{"compound": "EuO2Rb", "space_group": "No. 166", "method": "MS-PBEl", "net magnetic moment μ [μB/atom]": 1.50}
{"compound": "fluorite-type In2Pt", "lab value": "volume 21.48 Å³/atom (diffraction)", "method": "MS-B86bl", "atomic volume [Å³ per atom]": 21.8}
{"compound": "Ba2CuPtSb2", "space_group": "No. 187", "method": "r2SCAN meta-GGA", "enthalpy of formation [eV per atom]": -0.98}
{"compound": "Hf4S2Se5Te", "space_group": "No. 156", "method": "r2SCAN+D3(BJ)", "enthalpy of formation [eV per atom]": -1.56}
{"compound": "orthorhombic silicon(IV) sulfide", "lab value": "volume 24.96 Å³/atom (diffraction)", "method": "HSE06+D3", "atomic volume [Å³ per atom]": 26.1}
{"compound": "ordered Sc0.5In0.5N", "space_group": "No. 65", "system": "superlattice period 1 + 1", "method": "GW (G₀W₀@HSE06)", "absorption edge at α = 10 μm⁻¹ [eV]": 4.002, "optical reflectance for 589 nm light [%]": 17.09, "n(589 nm)": 2.410, "imaginary part of the refractive index at 589 nm": 0.000, "n(193 nm)": 2.974, "imaginary part of the refractive index at 193 nm": 1.656}
{"compound": "Cs2Cd2PSb", "space_group": "P4mm", "method": "revTPSS", "remark": "doubtful: it includes the strain energy of another functional's geometry", "enthalpy of formation [eV per atom]": -0.35}
{"compound": "AlPd2", "space_group": "No. 140", "method": "vdW-DF3-opt1", "electronic density of states near the Fermi level (within about 0.4 eV) [states/eV per atom]": 0.368}
{"compound": "zinc carbodiimide", "space_group": "No. 166", "method": "r2SCAN+D3(BJ)", "remark": "doubtful", "harmonic mean of the directional hole effective masses [m₀]": 0.881}
{"compound": "LaN4Rb2Re", "space_group": "No. 82", "method": "LAK", "calculated energy band gap [eV]": 2.31}
{"compound": "LaN2Y", "space_group": "No. 123", "system": "superlattice period 1 + 1", "method": "DFT (PBEsol)", "atomic volume [Å³ per atom]": 16.3}
{"compound": "At2Pb", "system": "2D sheet, 180°-twisted bilayer with At directly above non-interfacial At", "method": "HSE06 hybrid DFT", "electron affinity (EA) [eV]": 3.77}
{"compound": "wurtzite InP", "space_group": "P63mc", "lab value": "InP (cubic, F-43m): Knoop hardness 430 kgf/mm²; InP (zincblende, F-43m): Poisson's ratio 0.37 (single crystal, 300 K, stress and strain within (111) plane, derived from measured elastic constants, ultrasound velocity), longitudinal speed of sound 5.13 km/s (300 K), transverse speed of sound 3.1 km/s (300 K), Debye temperature 321 K (0 K)", "method": "r2SCAN meta-GGA", "stiffness matrix element C44 [GPa]": 28.51, "Poisson's ratio (Voigt–Reuss–Hill average)": 0.284, "Vickers hardness HV from an empirical formula [GPa]": 5.171, "speed of sound (longitudinal, polycrystalline) [km s⁻¹]": 4.910, "isotropic aggregate VS [km s⁻¹]": 2.699, "θD^el [K]": 303.3}
{"compound": "BiSnTl", "space_group": "No. 156", "method": "DFT (PBEsol)", "theoretical density [g/cm³]": 10.23, "mean nearest-neighbour distance [Å]": 3.385, "lattice parameter along the a axis [Å]": 3.438, "lattice parameter c [Å]": 8.436, "mean interatomic distance between thallium and its 12 nearest neighbouring atoms [Å]": 3.460}
{"compound": "CoLaPSi", "space_group": "No. 129", "method": "PET-OMat-S (machine-learned potential)", "atomic volume [Å³ per atom]": 18.8}
{"compound": "ordered Al0.5Ga0.5N", "space_group": "No. 156", "system": "superlattice period 3 + 3", "method": "HSE06 hybrid DFT", "atomic volume [Å³ per atom]": 10.9}
{"compound": "CHfSiTi", "space_group": "No. 6", "method": "r2SCAN meta-GGA", "electronic density of states near the Fermi level (within about 0.4 eV) [states/eV per atom]": 0.377}
{"compound": "TaTi", "space_group": "No. 221", "system": "superlattice period 1 + 1", "method": "N12-SX", "electronic density of states near the Fermi level (within about 0.4 eV) [states/eV per atom]": 1.455}
{"compound": "Ti6ZnSn", "space_group": "P4/mmm", "system": "1 + 1 superlattice", "method": "DFT (PBEsol)", "electronic density of states near the Fermi level (within about 0.4 eV) [states/eV per atom]": 1.246}
{"compound": "N2TiV", "space_group": "No. 166", "system": "superlattice period 4 + 4", "method": "DFT (PBEsol)", "electronic density of states near the Fermi level (within about 0.4 eV) [states/eV per atom]": 0.626}
{"compound": "La2Ni2Sn2SiGe", "space_group": "Amm2", "system": "1 + 1 superlattice", "method": "r2SCAN meta-GGA", "enthalpy of formation [eV per atom]": -0.76}
{"compound": "delafossite copper aluminum dioxide", "space_group": "No. 166", "method": "AFQMC", "cohesion energy [eV per atom]": 5.532}
{"compound": "AuPt3", "space_group": "No. 221", "method": "r2SCAN meta-GGA", "enthalpy of formation [eV per atom]": 0.05}
{"compound": "Co2CuRu3", "space_group": "No. 156", "method": "r2SCAN meta-GGA", "remark": "doubtful: it includes the strain energy of another functional's geometry", "enthalpy of formation [eV per atom]": 0.14}